Crystal, Space group, measured, Method, Result
triclinic TiIn2CuO6, "P1, triclinic", -, r2SCAN+U, calculated smallest direct gap 1.08 eV
orthorhombic CuKS, "Pnma, orthorhombic", -, DFT-HSE06, calculated smallest direct gap 3.00 eV
ZnHfN2, R-3m, -, DFT-HSE06, calculated smallest direct gap 3.82 eV; ρ 10.12 g cm⁻³; signed distance to the hull of all other phases (positive above) 96 meV per atom
monoclinic HgCsSe, "Cm, monoclinic", -, HSEsol, calculated smallest direct gap 2.94 eV; calculated E_g (with SOC) 2.61 eV; ρ 5.48 g cm⁻³; signed distance to the hull of all other phases (positive above) 76 meV per atom
Cs2NiO3, Cmcm, -, r2SCAN+U, calculated smallest direct gap 0.40 eV
cubic Ba2SbI, "Fd-3m, cubic", -, DFT-HSE06, calculated smallest direct gap 1.50 eV
Na2HF, Pnma, -, DFT-PBE, calculated smallest direct gap 4.21 eV
tetragonal Tl5Te2Cl, "I4/mcm, tetragonal", -, DFT-HSE06, calculated smallest direct gap 0.24 eV
orthorhombic beta-lithium aluminium oxide, -, "density = 2.685 g/cm³ (β, orthorhombic)", DFT-HSE06, calculated smallest direct gap 7.10 eV; ρ 2.72 g cm⁻³; signed distance to the hull of all other phases (positive above) -83 meV per atom
cubic perovskite sodium trifluoroberyllate, -, -, DFT-HSE06, calculated smallest direct gap 10.86 eV
tetragonal CdCaCl2F2, "P4mm, tetragonal", -, DFT-HSE06, calculated smallest direct gap 4.57 eV
MgB2O4, P21/c, -, PBE0, calculated smallest direct gap 7.69 eV; ρ 2.85 g cm⁻³; signed distance to the hull of all other phases (positive above) 73 meV per atom
monoclinic HfIBr2, "C2/m, monoclinic", -, HSEsol, calculated smallest direct gap 1.33 eV; ρ 5.86 g cm⁻³; signed distance to the hull of all other phases (positive above) 28 meV per atom
tetragonal MgBaSbF, "P4/nmm, tetragonal", -, DFT-HSE06, calculated smallest direct gap 1.76 eV; ρ 4.81 g cm⁻³; signed distance to the hull of all other phases (positive above) -20 meV per atom
LiGaSe2, P41212, "LiGaSe2 (Pna21): band gap = 3.3 eV (powder, diffuse reflectance)", DFT-HSE06, calculated smallest direct gap 3.12 eV
orthorhombic Tilden's reagent, "Pnma, orthorhombic", -, HSE06+D3, calculated smallest direct gap 3.53 eV; ρ 1.69 g cm⁻³; signed distance to the hull of all other phases (positive above) 174 meV per atom